Simulation summary

According to TM, Ta2Pb (I4/mmm, No. 139) (biaxial ε∥ = -2.4%, (110) plane) has a density of states within about 0.2 eV of the Fermi energy of 0.397 states/eV per atom, a mean magnitude of the group velocity on the Fermi surface of 5.172 10⁵ m/s, an E_strain of 25.91 meV per atom and a mean in-plane stress σ∥ (positive = tensile) of -9.344 GPa.
In experiments on MgF2 (P42/mnm), the volume is 10.87 Å³/atom (diffraction). According to PET-OMat-S (machine-learned potential), magnesium fluoride (Fd-3m, No. 227) has a volume per atom of 27 A^3/atom.
At the PET-MAD-S 1.6 (machine-learned potential) level, K2InLiTeSe (I212121, No. 24) (in the K2NaLiTeSe lattice) shows a lowest optical-branch frequency at the BZ center (negative for an imaginary mode) of -107.2 cm^-1.
According to rigid-ion Morse (force field), Ba3MgO4 (Cmmm, No. 65) has a lowest optical-branch frequency at the BZ center (negative for an imaginary mode) of -169.7 cm^-1.
At the HSE06 level, β-tellurium trioxide (-1.6% uniaxial strain parallel to [0001]) shows a calculated min. direct gap of 3.042 eV.
According to HSE06, BaPb2Te3 (P-3m1, No. 164) (in the BaSn2Te3 lattice) has a lowest optical-branch frequency at the BZ center (negative for an imaginary mode) of 42.69 cm^-1.
At the PBEsol+DMFT level, TaMoAuPt (Pmmm, No. 47) shows a calculated energy band gap of 0.0 eV.
At the PBEsol level, RbAuS2 (P4/mbm) shows a static εr of 9.
At the HSE06 level, B2 PdIn (-1.6% uniaxial strain parallel to [110]) shows a density of states within about 0.2 eV of the Fermi energy of 0.262 states/eV per atom, a mean magnitude of the group velocity on the Fermi surface of 13.06 10⁵ m/s, an E_strain of 2.490 meV per atom and an axial stress under uniaxial loading (tensile positive) of -2.157 GPa.
According to HISS+SOC, Sb3AlN3P (P3m1, No. 156) (in the In3AlN3P lattice) has a density of states within about 0.2 eV of the Fermi energy of 0.277 states/eV per atom.
According to HISS+SOC, Cs4TlICl4 (I4/m, No. 87) (remark: doubtful: it includes the strain energy of another functional's geometry) has a ΔH_mix relative to Cs4TlCl5 (I4) and Cs4TlI5 (I4) of 17.01 meV per atom.
According to BLYP, LaPdCu2 (R3m) has a volume per atom of 21 A^3/atom.
At the PET-OMAD-S (machine-learned potential) level, BaPt3Ga4 (P4/mmm, No. 123) shows an E_form of -0.7 eV/atom.
According to HSE06, CrNi2Ag (P4/mmm, No. 123) (remark: without LO-TO splitting) has an ω_max(Γ) of 296 cm^-1.
At the PBEsol level, VNiSi (P63/mmc) shows a lowest optical-branch frequency at the BZ center (negative for an imaginary mode) of 30.39 cm^-1.
At the PBEsol level, Sr2SnO2SeS (Cm, No. 8) (biaxial ε∥ = -1%, (100) plane) (remark: without LO-TO splitting) shows an ω_max(Γ) of 572 cm^-1.
At the vdW-DF-cx level, hcp iron (P63/mmc, No. 194) (remark: without LO-TO splitting) shows an ω_max(Γ) of 341 cm^-1.
According to r²SCAN, Y2Co2Te (P-6m2, No. 187) (remark: doubtful; without LO-TO splitting) has an ω_max(Γ) of 270 cm^-1.
According to Stillinger-Weber (force field), Hg5S4Te (R3m, No. 160) has an elastic constant C44 of 19.08 GPa, a Poisson's ratio (Voigt–Reuss–Hill average) of 0.353, a polycrystalline P-wave velocity of 3.356 km/s, a transverse sound velocity vt of the polycrystalline aggregate of 1.599 km/s and an elastic Debye temperature θD of 179.5 K.
According to PBEsol, Mg2Sc6Fe3Co (I4mm, No. 107) has an incompressibility of 80 GPa.
At the HSE06 level, Ca2RuN2 (I4/mmm) shows a calculated energy band gap of 0.0 eV.
At the HSE06 level, Ca4MgTe3S2 (Imm2) shows a crystal density of 3.796 g/cc, an average distance from each atom to its closest neighbor of 2.905 Å, a lattice parameter a of 4.203 Å, a cell parameter along the b axis of 6.168 Å, a c-axis length of 21.31 Å and an average distance between S and its 6 nearest neighbours of 2.947 Å.
According to WC, Mn2RuC6N6 (P-31m, No. 162) (remark: not the ground state) has a maximum local spin moment of 4.143 Bohr magnetons.
At the GFN1-xTB (tight binding) level, Al6PAs5 (C222, No. 21) (biaxial ε∥ = -1.5%, (001) plane) shows an E_strain of 2.620 meV per atom and a mean in-plane stress σ∥ (positive = tensile) of -1.323 GPa.
At the LDA level, K2CaCdBiSb (I212121, No. 24) shows a volume per atom of 33 A^3/atom.
At the PET-OMat-S (machine-learned potential) level, RuAu3 (Pm-3m, No. 221) (remark: without LO-TO splitting) shows an ω_max(Γ) of 154 cm^-1.
At the LDA (VWN) level, WNi4 (I4/mmm, No. 139) shows a density of states within about 0.2 eV of the Fermi energy of 1.609 states/eV per atom, a spin polarization near EF of -46.58 % and a maximum local spin moment of 0.416 Bohr magnetons.
According to optB88-vdW, BaPb2I6 (R-3m) has an E_form of -1.5 eV/atom.
At the r²SCAN level, W2V2Ge3Si5 (P4mm, No. 99) shows a crystal density of 8.400 g/cc, an average distance from each atom to its closest neighbor of 2.566 Å, a lattice parameter a of 4.545 Å, a c-axis length of 7.922 Å and a V-site bond length averaged over the 10 nearest neighbours of 2.596 Å.
At the mBEEF level, Mn2CoIn (F-43m, No. 216) (remark: not the ground state) shows a volume per atom of 15 A^3/atom.
According to r²SCAN, Al5P3As2 (R3m, No. 160) (biaxial ε∥ = -1.2%, (0001) plane) has a calculated energy band gap of 1.6 eV.
According to HSE06, Nb3Fe3Ni3In2Ga (Imm2) (remark: doubtful: the cell isn't fully relaxed) has a volume per atom of 15 A^3/atom.